{"compound": "Mg2PtO4", "space_group": "Pbam", "method": "optB86b-vdW", "calculated minimum direct band gap [eV]": 1.966}
{"compound": "cesium calcium phosphide CsCaP", "space_group": "P4/nmm, #129", "system": "-0.5% equibiaxial strain in (001)", "method": "r²SCAN", "unit-cell edge length a [Å]": 5.057, "c-axis lattice parameter [Å]": 8.136, "crystal density [g/cm3]": 3.255, "avg. NN distance rNN [Å]": 3.157, "d_min(P–first shell) [Å]": 2.895, "longest P bond length in the first coordination shell [Å]": 2.895}
{"compound": "CaY3 intermetallic", "space_group": "P-6m2, #187", "method": "GGA-PBEsol", "volume per atom [Å^3/atom]": 33.0}
{"compound": "MoSi2C3", "space_group": "I-4m2, #119", "method": "GGA-PBEsol", "remark": "without LO-TO splitting", "ω_max(Γ) [cm⁻¹]": 781}
{"compound": "SnPbGe4S2Te4", "space_group": "Cm", "system": "+1.5% biaxial strain in the (001) plane", "method": "GGA-PBEsol", "energy difference ΔE with respect to the unstrained lattice [meV/atom]": 2.282, "average in-plane normal stress (+ tensile, − compressive) [GPa]": 0.920}
{"compound": "zinc blende HgSe", "space_group": "F-43m, #216", "lab value": "band gap = 0.0 eV (zero-gap material)", "method": "HSEsol", "calculated bandgap [eV]": 0.00}
{"compound": "aluminum selenide AlSe", "space_group": "R3m, #160", "method": "rev-vdW-DF2", "volume per atom [Å^3/atom]": 25.2}
{"compound": "ε-InSe", "space_group": "P-6m2, #187", "system": "+1.5% uniaxial deformation along [11-20]", "lab value": "unstrained InSe (P-6m2): band gap = 1.31 eV (4 K, near-band-edge photoluminescence peak)", "method": "rVV10", "calculated bandgap [eV]": 0.00}
{"compound": "Ca2Cd2AsS2Cl", "space_group": "Imm2, #44", "system": "constrained to the Ca2Mg2AsS2Cl lattice", "method": "r²SCAN", "avg. NN distance rNN [Å]": 2.688, "mean Cd-site bond distance (CN = 6) [Å]": 2.794}
{"compound": "scandium aluminum nitride ScAlN2", "space_group": "P-4m2, #115", "system": "+2% equibiaxial strain in (001)", "method": "LDA", "calculated minimum direct band gap [eV]": 2.721}
{"compound": "InGa5AlP7", "space_group": "R3m", "method": "PET-OMat-S (machine-learned potential)", "bulk modulus K [GPa]": 73}
{"compound": "CdBe3STe3", "space_group": "R3m, #160", "method": "HSE", "volume per atom [Å^3/atom]": 23.0}
{"compound": "yttrium indium nitride Y3InN", "space_group": "Pm-3m, #221", "method": "PET-OMat-S (machine-learned potential)", "volume per atom [Å^3/atom]": 22.4}
{"compound": "CaNiCu4 intermetallic", "space_group": "P-6m2, #187", "method": "HSE", "calculated bandgap [eV]": 0.00}
{"compound": "zirconium tungsten oxide ZrWO4", "space_group": "Cmmm, #65", "method": "r²SCAN", "remark": "doubtful", "formation energy per atom [eV per atom]": -2.65}
{"compound": "A15 Zr3Au", "space_group": "Pm-3n, #223", "method": "GGA-PBEsol", "ρ(300 K) [μΩ cm]": 46.5}
{"compound": "YTi2N3", "space_group": "I4/mmm", "system": "at 3 GPa", "method": "GGA-PBEsol", "remark": "without LO-TO splitting", "ω_max(Γ) [cm⁻¹]": 616}
{"compound": "VPd5Zn intermetallic", "space_group": "P4/mmm, #123", "method": "r²SCAN", "formation energy per atom [eV per atom]": -0.27}
{"compound": "zirconium silver aluminum silicide Zr3AgAl3Si2", "space_group": "P-62m, #189", "method": "PET-OMat-S (machine-learned potential)", "formation energy per atom [eV per atom]": -0.53}
{"compound": "In2SnPb intermetallic", "space_group": "I-4m2, #119", "system": "[010] axis strained by +2%, remaining dimensions unchanged", "method": "PET-OMAD-S (machine-learned potential)", "remark": "doubtful: it relaxed to a cell whose proportions differ from the given one's by over 8%", "frequency of the lowest Γ-point optical mode (negative values denote imaginary frequencies) [cm⁻¹]": 44.63}
{"compound": "ScTaN2O", "space_group": "Pmc2_1, #26", "method": "GGA-PBEsol", "remark": "without LO-TO splitting", "ω_max(Γ) [cm⁻¹]": 919}
{"compound": "In3Al2P3As2", "space_group": "R3m, #160", "method": "TASK", "calculated minimum direct band gap [eV]": 1.830}
{"compound": "Mo4W3Al", "space_group": "Pmmm", "system": "on the lattice of Ta4W3Al", "method": "r²SCAN", "ρ(300 K) [μΩ cm]": 43.7}
{"compound": "HfZrCSb", "space_group": "P6_3mc, #186", "method": "PET-OMat-S (machine-learned potential)", "elastic stiffness coefficient c44 [GPa]": 89.62, "Poisson's ratio (Voigt–Reuss–Hill average)": 0.293, "longitudinal sound speed in the polycrystalline material [km s⁻¹]": 4.890, "shear sound speed (polycrystalline) [km s⁻¹]": 2.647, "Debye temperature derived from elastic moduli [K]": 337.1}